HSE06 gives orthorhombic Mg2ZnS2Se (space group Cmc21) an a-axis lattice constant of 12.03 Å, a unit-cell parameter b of 6.987 Å, a c lattice constant of 6.541 Å, a ρ_calc of 3.107 g/cm³, a mean NN distance of 2.409 Å and a shortest interatomic distance of 2.360 Å.

HSE06 gives Cr substituting for V in Hf2VTe6 (space group P-1) (1 in 4) a density of states N(E) averaged over approximately EF ± 0.4 eV of 0.223 states/eV per atom, a spin polarisation in the vicinity of the Fermi level of 15.42 %, a total spin magnetic moment of the cell of 8.043 Bohr magnetons and a maximum spin magnetic moment on a single atom of 3.410 Bohr magnetons.

r2SCAN predicts that a rhombohedral ordered InTe0.4Se0.2S0.4(11-20) slab (space group R-3m) (8.3 Å film) has a mean NN distance of 2.750 Å, a slab thickness between the outermost nuclei of 6.897 Å and a shortest interatomic distance of 2.543 Å.

HSE06 predicts that a S dopant on a N site (site 2 of 3) in trigonal Hf3Zr2TiN6 (space group P-3m1) (1 in 24) (remark: doubtful: it includes the strain energy of another functional's geometry) has a ΔE_sub of 2.63 eV.

HSE06 predicts that an orthorhombic TaNb2(010) slab (space group Cmmm) (13.9 Å film) (remark: doubtful: it includes the strain energy of another functional's geometry) has a specific surface energy of 2.49 J/m².

PBEsol gives As substituting for P in MgCrP2O7 (space group C2) (25% As) a total spin magnetic moment of the cell of 8 Bohr magnetons and a maximum spin magnetic moment on a single atom of 3.258 Bohr magnetons.

HSE06 predicts that Au substituting for Rh in Mg2RhSn (space group P63/mmc) (1 in 8) has a density of states N(E) averaged over approximately EF ± 0.4 eV of 0.242 states/eV per atom.

r²SCAN+SOC predicts that the (11-20) surface of TiWP2 (space group P-3m1) (11.2 Å film) has a density of states N(E) averaged over approximately EF ± 0.2 eV of 0.629 states/eV per atom.

HSE06 gives the (010) surface of Ga3Al2P4Sb (space group Imm2) (5.9 Å film) (remark: doubtful: it includes the strain energy of another functional's geometry) a specific surface energy of 0.85 J/m².

r2SCAN gives a Mo dopant on a Ti site in tetragonal TiIr4Zn2Ga (space group P4/mmm) (1 in 4) a ΔE_sub of 2.67 eV.

r2SCAN gives Sb substituting for Ge (site 4 of 7) in Ge13C (space group I-4m2) (1 in 26) a density of states N(E) averaged over approximately EF ± 0.4 eV of 0.152 states/eV per atom.

DSH gives a neutral O vacancy in Cs2UO2Cl4 (space group C2/m) (36-atom cell) a calculated E_gap (HOMO-LUMO) of 4.877 eV, a total spin magnetic moment of the cell of 2 Bohr magnetons and a maximum spin magnetic moment on a single atom of 1.413 Bohr magnetons.

r2SCAN predicts that the (100) surface of Rb3AuSn4 (space group Pmmn) (7.1 Å film) has an ionization potential of 3.07 eV.

HSE06 gives Ga2Al2NP3 (space group P3m1) a calculated smallest direct gap of 0.892 eV and a hole conductivity effective mass (directional harmonic mean) of 0.336 m0.

MACE-MPA-0 (machine-learned potential) predicts that a monoclinic Ba2Au6AgZn(010) slab (space group C2/m) (13.8 Å film) (remark: doubtful) has a specific surface energy of 0.50 J/m².

HISS+SOC predicts that the (100) surface of InAlO3 (space group Pnma) (7.9 Å film) (remark: doubtful: it includes the strain energy of another functional's geometry) has a specific surface energy of 1.65 J/m².

PET-OMat-S+D3(BJ) (machine-learned potential) gives a neutral native P interstitial in orthorhombic ordered AlP0.75As0.25 (space group Amm2) (32-atom cell, from the pure elements) an E_form of 3.04 eV.

PET-OMat-S (machine-learned potential) predicts that tetragonal CrPd2Au (space group P4/mmm) has a bulk modulus of 121 GPa.

r2SCAN gives the neutral C vacancy in Hf3C2Sn MAX phase (36-atom cell) a density of states N(E) averaged over approximately EF ± 0.4 eV of 0.317 states/eV per atom.

MACE-MPA-0 (machine-learned potential) predicts that an orthorhombic Ga(010) slab (space group Cmcm) (4.0 Å film) has a specific surface energy of 0.53 J/m². As measured, Ga (Cmce) has a mean surface energy of 0.767 J/m² (283 to 293 K).

mTASK gives an orthorhombic Sr2SiO4(010) slab (space group Fddd) (7.6 Å film) an ionization potential of 4.72 eV.

PBEsol+SOC predicts that the (11-20) surface of IrCo2Pt (space group R-3m) (5.3 Å film) has a workfunction of 4.94 eV.

r²SCAN+rVV10 predicts that the neutral Si vacancy in tetragonal BaAlSiF (space group P4/nmm) (32-atom cell, from the pure elements) (remark: doubtful) has an E_form of 1.59 eV.

HSE06 gives CaAl2O4 (space group P21/m) a mean atomic volume of 10.3 Å³ per atom. When CaAl2O4 (P21/c) is measured, the volume is 12.76 Å³/atom (diffraction).

HSE06 gives a neutral S-on-Te antisite defect (site 1 of 2) in hexagonal Zn3STe2 (space group P63mc) (36-atom cell, from the pure elements) an E_form of -0.65 eV.

r2SCAN predicts that orthorhombic Rh5Si3 (space group Pbam) has an a-axis lattice constant of 5.346 Å, a unit-cell parameter b of 10.22 Å, a c lattice constant of 3.868 Å, a ρ_calc of 9.411 g/cm³, a mean NN distance of 2.364 Å and an average distance between Si and its 6 nearest neighbours of 2.427 Å. As measured, it has a = 5.32, b = 10.13, c = 3.9 Å (X-ray diffraction, on the paper's own axes) and a density of 9.47 g/cm³ (Rh5Ge3 type).

HSE06+D3(BJ) gives trigonal Sn3S4Se2 (space group P3m1) a calculated maximum bandgap in the neighbourhood of the Fermi energy of 1.649 eV and a calculated E_gap (HOMO-LUMO) of 1.649 eV.

HISS gives monoclinic Mg4Pt2AgPd5 (space group C2/m) a density of states N(E) averaged over approximately EF ± 0.4 eV of 0.253 states/eV per atom.

HSE06 gives a tetragonal CaAg2Zn2(100) slab (space group I4/mmm) (6.2 Å film) a density of states N(E) averaged over approximately EF ± 0.2 eV of 0.347 states/eV per atom.

PBEsol+DMFT predicts that an Al dopant on a Co site in cubic NbRuCo4 (space group F-43m) (1 in 16) has a largest lasting magnetic moment of any d shell in the paramagnetic regime of 0.561 Bohr magnetons and an instantaneous d-shell moment (maximum over sites) of 1.749 Bohr magnetons.

PBEsol+DMFT predicts that rhombohedral RbCrSe2 (space group R3m) has a largest lasting magnetic moment of any d shell in the paramagnetic regime of 3.272 Bohr magnetons and an instantaneous d-shell moment (maximum over sites) of 3.462 Bohr magnetons.

HSE06 predicts that a two-dimensional crystal of Pt3S2TeSe3 (remark: doubtful) has a conduction band minimum below the vacuum level of 4.44 eV.